First-principles data

Measurements on Mg0.25Zn0.75O (alloy, wurtzite, P63mc) find a band gap of 3.8 eV (film, 300 K, optical absorption).
Task: estimate the r²SCAN result for orthorhombic MgZn3O4 [Pmc21, orthorhombic].
Answer: calculated largest spacing between adjacent energy levels near the Fermi level 1.784 eV and calculated electronic gap between occupied and empty levels 1.784 eV

Task: estimate the rev-vdW-DF2 result for an isolated sheet of monoclinic ZrTiSe4 [C2/m, monoclinic] (2L).
Answer: DOS near EF (about ±0.2 eV) 0.182 states/eV per atom

Task: estimate the GGA-PBEsol result for the monoclinic BiAlTe3 (110) surface [P21/m, monoclinic] (11.1 Å thick).
Answer: electron affinity 4.3 eV

Q: What does GGA-PBEsol give for the orthorhombic TlI3 (001) surface [Pnma, orthorhombic] (14.4 Å thick)?
A: The electron affinity is 4.5 eV.

Task: estimate the r²SCAN result for Ge at the Al position (Ge_Al) (site 3 of 5) in tetragonal Sr2MgAl7 [P-4m2, tetragonal] (1 out of 28).
Answer: DOS near EF (about ±0.4 eV) 0.241 states/eV per atom

Task: estimate the HISS result for the rhombohedral Mn3Ga4 (10-11) surface [R-3m, rhombohedral] (3.5 Å thick) (remark: doubtful).
Answer: DOS near EF (about ±0.2 eV) 0.397 states/eV per atom and spin polarization P close to the Fermi level 7.08 %

Q: What does GGA-PBEsol give for tetragonal Mg4Ag5Zn [P4/mmm, tetragonal]?
A: The formation energy per atom is -0.2 eV atom⁻¹.

Task: estimate the GGA-PBEsol result for trigonal Hf3C2N [P-3m1, trigonal].
Answer: formation energy per atom -1.4 eV atom⁻¹